Crystal, Symmetry, Theory, Result, measured
scheelite-type CaMoO4, -, DFT-HSE06, computed minimum direct energy gap 5.07 eV; computed SOC-corrected band gap 5.06 eV; D_calc 4.22 g/cm³; energy above the lowest-energy combination of other phases -148 meV atom⁻¹, "band gap 3.87 eV (powder, optical band gap), density 4.255 g/cm³ (tetragonal, X-ray density)"
Hf2TiO6, Pbcn, DFT-HSE06, computed minimum direct energy gap 5.14 eV, -
AgZn2GaS4, "I-42m, no. 121", DFT-HSE06, computed minimum direct energy gap 2.72 eV, -
Ca3Ga2N4, "C2/c, no. 15", DFT-HSE06, computed minimum direct energy gap 3.17 eV; computed SOC-corrected band gap 3.17 eV, -
Mg3Se2S, "Cc, no. 9", DFT-HSE06, computed minimum direct energy gap 3.80 eV; computed SOC-corrected band gap 3.70 eV; D_calc 2.90 g/cm³; energy above the lowest-energy combination of other phases 15 meV atom⁻¹, -
La6Zn2O10(O2), "Cm, no. 8", DFT-HSE06, computed minimum direct energy gap 4.31 eV; computed SOC-corrected band gap 4.19 eV, -
NaSbBr4, "P2/c, no. 13", DFT-HSE06, computed minimum direct energy gap 3.30 eV; computed SOC-corrected band gap 3.01 eV, -
Al2SiTe, "I-42d, no. 122", HSEsol, computed minimum direct energy gap 1.49 eV; computed SOC-corrected band gap 1.36 eV; D_calc 3.36 g/cm³; energy above the lowest-energy combination of other phases 41 meV atom⁻¹, -